DFT results

formula	symmetry	case	theory	remark	result	measured
NbCoSi	P-62m	-	rSCAN	doubtful: it includes the strain energy of another functional's geometry	E_f -0.6 eV/atom	-
Mn4RhCo3(100) surface	I4/mmm, no. 139	6.1 Å slab	r²SCAN	-	γ_surf 2.2 J/m^2	-
ZrIrCu	Cmcm	-	DFT-LDA	-	density of states within about 0.2 eV of the Fermi energy 0.584 states/eV per atom	-
Zr3GaO	Cmcm	neutral Ga vacancy, 30-atom cell	HISS	-	density of states within about 0.4 eV of the Fermi energy 0.436 states/eV per atom	-
tetragonal chromium monoboride(100) surface	-	4.3 Å slab	r²SCAN	doubtful	E_vac − EF 4.5 eV	CrB (Cmcm): work function 3 eV (thermionic emission)
RbLi2Br3	Immm, no. 71	-	HISS+SOC	-	calculated electronic band gap 5.8 eV	-
HfSnS2Te2	P2/m, no. 10	free-standing 2D crystal, 1-layer-thick film	DFT-LDA	doubtful	E_vac − EF 5.7 eV	-
ordered Zr0.5Ti0.5N	P4mm, no. 99	substitutional Mo impurity at the Zr site (site 4 of 4), 12.5% Mo doping	rMS-RPBEl	-	density of states within about 0.4 eV of the Fermi energy 0.417 states/eV per atom	-
ScPd2Cu(100) surface	I4/mmm, no. 139	10.1 Å slab	BEEF-vdW	-	E_vac − EF 4.1 eV	-
germanium carbide	P2/m, no. 10	free-standing 2D crystal, layer count 2	HSE06+D3(BJ)	-	ionisation energy 4.7 eV	-
Sr2IrZn(11-20) surface	R3m, no. 160	19.5 Å slab	HSE	-	E_vac − EF 2.8 eV	-
NiCo	P2/m, no. 10	-	HSE	-	density of states within about 0.4 eV of the Fermi energy 0.309 states/eV per atom; spin polarization ratio near the Fermi energy -36.80 %; highest spin magnetic moment among all atomic sites 2.131 Bohr magnetons	NiCo (alloy, Fm-3m): ordered moment 1.8 μB (for Co, neutron diffuse scattering)
Ba4Mg4Pb3Ge	I4mm, no. 107	-	r²SCAN	-	density of states within about 0.4 eV of the Fermi energy 0.157 states/eV per atom; GH 21.76 GPa; Hill Young's modulus EH 53.01 GPa; BaMgPb–BaMgGe mixing energy (P4/nmm endmembers as reference) 11.90 meV atom⁻¹; Poisson's ratio from the Hill-averaged bulk and shear moduli 0.218; isotropic aggregate VP 3.271 km s⁻¹	-
MgPt5Ga	P4/mmm, no. 123	neutral Pt vacancy defect (12-fold site), 28-site supercell	HSE	-	density of states within about 0.4 eV of the Fermi energy 0.445 states/eV per atom	-
orthorhombic beryllium silicon nitride(100) surface	-	10.0 Å slab	BEEF-vdW	-	ionisation energy 6.0 eV	-
MgIrGe	P4/nmm, no. 129	-	HSE03	-	calculated electronic band gap 0.0 eV	-